First-principles data

Calculations on Sr$_{2}$CdO$_{3}$ (strontium cadmium oxide) [P$\bar{3}$m1] with r2SCAN yield a calculated band gap of 2.73 eV. Calculations on intermetallic RhBi [P6/mmm] with rev-vdW-DF2 yield a volume of 21.8 Å³/atom. Measurements on RhBi (P63/mmc) find a volume of 20.55 Å³/atom (diffraction). With r2SCAN+rVV10, we obtain for ZrSnS [P4/nmm] a bulk modulus of 111 GPa. Calculations on Th3P4-type Th$_{3}$As$_{4}$ with r2SCAN+rVV10 yield a net moment of 0.00 μB/atom. Calculations on LiCa$_{2}$MgN$_{2}$ (lithium calcium magnesium nitride) [R3m] with r2SCAN yield an energy of formation of -0.81 eV/atom. With r2SCAN, we obtain for Sr3Mg2CdZn3Sb6 [Cm] (remark: without spin-orbit coupling) a calculated band gap of 0.19 eV. Calculations on perovskite sodium magnesium hydride with r2SCAN yield a density of 1.52 g/cm³, an energy above competing phases of -16 meV/atom and a cohesive energy of 2.26 eV/atom. Calculations on In$_{4}$Ta$_{4}$MoSe$_{10}$ (indium tantalum molybdenum selenide) [P$\bar{3}$m1] with r2SCAN+rVV10, harmonic yield a lowest optical phonon at Γ (negative if imaginary) by r2SCAN of 5 cm⁻¹, a highest phonon at Γ without the LO shift by r2SCAN of 289 cm⁻¹, a lowest phonon among the waves that double the cell (negative if imaginary) by r2SCAN of -280 cm⁻¹, a frequency of the most imaginary phonon by r2SCAN with dispersion forces (negative, or 0 if there is none) of -280 cm⁻¹ and a top of the phonon spectrum by r2SCAN of 289 cm⁻¹. Calculations on the (0001) surface of TaNbN3 [R-3] with r2SCAN yield a surface energy of 2.07 J/m2. Calculations on KInI$_{2}$ (potassium indium iodide) [Pnma] with r2SCAN with independent particles and HSE06's gap yield a spread of the onset of absorption between polarisations of 1.92 eV, an electronic permittivity by independent particles of 5.57 and a limiting solar efficiency of a film 500 nm thick of 28.7 %. With r2SCAN, we obtain for delafossite silver chromium dioxide a volume of 11.9 Å³/atom. When it is measured, the volume is 11.90 Å³/atom (diffraction). With the Boltzmann equation for a metal (r2SCAN, scaled by Ziman's formula, with PBEsol's spin-orbit correction), we obtain for intermetallic LiCu$_{2}$Sn [P6$_{3}$/mmc] (spin-orbit: if heavy) a phonon-limited resistivity at 77 K by Ziman's formula in r2SCAN, with any correction for spin-orbit coupling of 1.29 μΩ cm.